Simulation summary

compound; space group; case; functional; remark; result; measured
Sn5HgSe6; C2/m; -; PBEsol; -; lowest Γ-point phonon frequency excluding acoustic modes (imaginary reported as negative) 33.65 cm^-1; -
ScRhAu2 intermetallic; P4/mmm, #123; ε_[110] = -1.5%, uniaxial; HSE06; -; lowest Γ-point phonon frequency excluding acoustic modes (imaginary reported as negative) 93.04 cm^-1; -
NaBrF2; P63/mmc, #194; -; PET-MAD-S 1.6 (machine-learned potential); -; lowest Γ-point phonon frequency excluding acoustic modes (imaginary reported as negative) -43.99 cm^-1; -
tantalum niobium vanadium nitride (TaNbV2N4); Pmm2, #25; -; PBEsol; -; lowest Γ-point phonon frequency excluding acoustic modes (imaginary reported as negative) 193.0 cm^-1; -
Hg2SnGeAs4; I-4; -; r2SCAN; "metallic, and in good metals electrons carry most of the heat; the lattice part leaves out scattering by electrons, so may be too high"; "lowest Γ-point phonon frequency excluding acoustic modes (imaginary reported as negative) 22.35 cm^-1; lattice thermal conductivity perpendicular to the c axis at 300 K 1.145 W/mK"; -
beta-lead(IV) oxide; P42/mnm, #136; under biaxial strain of +1.5% in the (110) plane; SG4; -; lowest Γ-point phonon frequency excluding acoustic modes (imaginary reported as negative) 47.50 cm^-1; -
KBrF6 (potassium hexafluorobromate); R-3, #148; keeping the KClF6 lattice; r2SCAN+D4; -; "lowest Γ-point phonon frequency excluding acoustic modes (imaginary reported as negative) 92.28 cm^-1; mean high-frequency relative permittivity 2.531; isotropically averaged refractive index n(λ → ∞) 1.591; optical anisotropy Δn (ne − no) 0.036"; -
Ag8CuNi; Cmmm; +1.5% biaxial strain in the (001) plane; EAM (force field); -; lowest Γ-point phonon frequency excluding acoustic modes (imaginary reported as negative) 60.15 cm^-1; -
sodium molybdenum aluminum fluoride (NaMoAl2F6); Fm-3m, #225; keeping the NaMoTl2F6 lattice; HISS; -; lowest Γ-point phonon frequency excluding acoustic modes (imaginary reported as negative) -129.2 cm^-1; -
Cs2GaF5; P4/mmm; -; HSE06; -; lowest Γ-point phonon frequency excluding acoustic modes (imaginary reported as negative) 47.99 cm^-1; -
In2GaAsSb2; P3m1, #156; +1.5% equibiaxial strain in (0001), other strain components zero; r2SCAN; -; lowest Γ-point phonon frequency excluding acoustic modes (imaginary reported as negative) 26.09 cm^-1; -
Sc3Ru2Tl intermetallic; P4/mmm, #123; -; SG4; -; lowest Γ-point phonon frequency excluding acoustic modes (imaginary reported as negative) 67.17 cm^-1; -
RaMgPH; P3m1, #156; under biaxial strain of +0.5% in the (0001) plane; r2SCAN; -; "lowest Γ-point phonon frequency excluding acoustic modes (imaginary reported as negative) 119.9 cm^-1; mean high-frequency relative permittivity 6.690; isotropically averaged refractive index n(λ → ∞) 2.587; optical anisotropy Δn (ne − no) -0.078"; -
ordered CrS1.5Se0.5; P3m1, #156; pressure: 8 GPa; r2SCAN+D3(BJ); -; lowest Γ-point phonon frequency excluding acoustic modes (imaginary reported as negative) 53.94 cm^-1; -
InTeS; Cmcm, #63; pressure: 1.5 GPa; PET-OMAD-S (machine-learned potential); -; lowest Γ-point phonon frequency excluding acoustic modes (imaginary reported as negative) 41.82 cm^-1; -
strontium barium titanium nitride (SrBaTi2N4); P4mm, #99; -; SevenNet-l3i5 (machine-learned potential); -; lowest Γ-point phonon frequency excluding acoustic modes (imaginary reported as negative) 80.30 cm^-1; -
ordered SnS1.75Se0.25; R3m, #160; pressure: 4.5 GPa; r2SCAN; -; "lowest Γ-point phonon frequency excluding acoustic modes (imaginary reported as negative) 59.59 cm^-1; average κL at 300 K 7.791 W/mK; lattice thermal conductivity perpendicular to the c axis at 300 K 7.572 W/mK; κL along the c axis at 300 K 8.229 W/mK; Tr(κL)/3 at 300 K with zero isotopic mass variance 7.958 W/mK"; -
LiSbAs2; I-42d, #122; -; r2SCAN; -; lowest Γ-point phonon frequency excluding acoustic modes (imaginary reported as negative) 46.96 cm^-1; -
Ca4PbO5; I4/m; -; SevenNet-l3i5 (machine-learned potential); -; lowest Γ-point phonon frequency excluding acoustic modes (imaginary reported as negative) -129.1 cm^-1; -
Ca3Sb2S4Te2; R-3m, #166; under biaxial strain of -1.5% in the (0001) plane; HSE06+D3(BJ); -; lowest Γ-point phonon frequency excluding acoustic modes (imaginary reported as negative) 30.14 cm^-1; -
AgBrCl; P21/m, #11; -; GFN1-xTB (tight binding); doubtful: it relaxed to a cell whose proportions differ from the given one's by over 8%; lowest Γ-point phonon frequency excluding acoustic modes (imaginary reported as negative) 27.15 cm^-1; -
hcp Al; P63/mmc; +3.6% shear strain between [1-100] and [0001]; r2SCAN; -; lowest Γ-point phonon frequency excluding acoustic modes (imaginary reported as negative) 158.2 cm^-1; -
wurtzite boron phosphide; -; -; PBEsol; -; "lowest Γ-point phonon frequency excluding acoustic modes (imaginary reported as negative) 209.6 cm^-1; average κL at 300 K 447.8 W/mK; lattice thermal conductivity perpendicular to the c axis at 300 K 478.3 W/mK; κL along the c axis at 300 K 386.9 W/mK; Tr(κL)/3 at 300 K with zero isotopic mass variance 489.6 W/mK"; "BP (F-43m): thermal conductivity 490 W/(m K) (295 K, time-domain thermoreflectance); BP (cubic, F-43m): thermal conductivity 500 W/(m K) (298 K); BP (zincblende, F-43m): thermal conductivity 4.6 W/(cm K)"
barium osmium oxide (BaOsO3); Pm-3m, #221; -; LDA; -; lowest Γ-point phonon frequency excluding acoustic modes (imaginary reported as negative) 131.5 cm^-1; -